At the MS2 level, barium strontium calcium oxide (BaSr2CaO4) (No. 65) (-2.4% biaxial strain in the (001) plane) shows a volume of 16.8 Å³ per atom.
At the PET-OMat-S (machine-learned potential) level, lanthanum nickel oxide (LaNiO4) (No. 2) (-2% uniaxial strain along [001]) shows a volume of 13.1 Å³ per atom.
According to r²SCAN, hafnium tantalum niobium nitride (Hf2Ta3NbN6) (No. 187) has a volume of 10.9 Å³ per atom.
At the PET-OMat-S (machine-learned potential) level, lead germanide (Pb3Ge5) (No. 38) (remark: doubtful: it relaxed to a cell whose proportions differ from the given one's by over 8%) shows a volume of 30.9 Å³ per atom.
According to r²SCAN, Ag2BiAsO6 (No. 5) has a volume of 13.7 Å³ per atom.
According to GGA-PBEsol, Ca4Sn2SeS7 (No. 6) has a volume of 22.6 Å³ per atom.
At the HSE level, lead tin telluride (Pb5SnTe6) (No. 164) shows a volume of 34.2 Å³ per atom.
According to revTPSS, Cs3OI (No. 221) has a volume of 41.4 Å³ per atom.
According to r²SCAN, potassium mercury telluride (K2HgTe2) (No. 139) has a volume of 46.2 Å³ per atom.
At the GGA-PBEsol level, magnesium cadmium zinc telluride (Mg2CdZnTe4) (No. 115) shows a volume of 32.2 Å³ per atom.
At the r²SCAN level, RhAsS (No. 29) shows a volume of 16.3 Å³ per atom.
According to r²SCAN, Mg2BeSTe2 (No. 44) has a volume of 26.1 Å³ per atom.
At the optB88-vdW level, wurtzite indium phosphide (No. 186) shows a volume of 27.0 Å³ per atom. Experiment gives InP (F-43m) a volume of 25.03 Å³/atom (diffraction).
At the PET-OMAD-S (machine-learned potential) level, Zr6C3N2 (No. 12) shows a volume of 13.5 Å³ per atom.
According to r²SCAN, magnesium tin selenide (MgSn4Se5) (No. 166) (+1% biaxial strain in the (0001) plane) has a volume of 26.3 Å³ per atom.
At the GGA-PBEsol level, NiAs-type magnesium selenide (No. 194) (+2% biaxial strain in the (0001) plane) shows a volume of 20.9 Å³ per atom.
According to PET-MAD-S 1.6 (machine-learned potential), MgInAlTe4 (I-4) has a volume of 34.7 Å³ per atom.
According to HSE, Pd3PtPb4 (Pm) has a volume of 21.2 Å³ per atom.
At the PET-OMAD-S (machine-learned potential) level, InAl5As3Sb3 (No. 156) (-1.5% biaxial strain in the (11-20) plane) shows a volume of 26.3 Å³ per atom.
According to GGA-PBEsol, intermetallic TiCo2Pt (No. 123) (-1.5% biaxial strain in the (001) plane) (remark: doubtful: the cell isn't fully relaxed) has a volume of 12.2 Å³ per atom.
At the r2SCAN+D3(BJ) level, RbNa4CuO2Se (No. 123) shows a volume of 21.3 Å³ per atom.
At the r2SCAN+rVV10 level, Sn2Zn2Se3Te (Cm) shows a volume of 27.7 Å³ per atom.
According to PET-OMat-S (machine-learned potential), manganese gallium carbide (Mn3GaC) (No. 221) has a volume of 11.0 Å³ per atom. Experiment gives it a volume of 11.83 Å³/atom (diffraction).
At the OFR2 level, tin tantalum niobium oxide (SnTaNbO6) (No. 8) (+1% biaxial strain in the (001) plane) shows a volume of 14.6 Å³ per atom.
According to PET-OMat-S (machine-learned potential), intermetallic ZrRhPdAu (No. 47) has a volume of 16.6 Å³ per atom.
According to OFR2, intermetallic WPt5 (No. 189) (+2% uniaxial strain along [1-100]) has a volume of 15.2 Å³ per atom.
At the DFT-LDA level, ZnCd3SeTe3 (No. 25) shows a volume of 29.6 Å³ per atom.
At the AM05 level, BaPb2O3 (Immm) shows a volume of 18.9 Å³ per atom.
At the Tersoff (force field) level, GaN (gallium nitride) (No. 136) (at 12 GPa) shows a volume of 11.5 Å³ per atom. In experiments on GaN (P63mc) at ambient pressure, the volume is 11.52 Å³/atom (diffraction).
At the GGA-PBEsol level, platinum aluminum silicide (PtAlSi) (No. 129) shows a volume of 16.3 Å³ per atom.
According to GGA-PBEsol, calcium zirconium nitride (CaZrN2) (No. 166) (at 4 GPa) has a volume of 12.7 Å³ per atom.
At the HSE level, Ba2Ge (Fm-3m) shows a volume of 43.1 Å³ per atom. Experimentally, Ba2Ge (Pnma) has a volume of 38.42 Å³/atom (diffraction).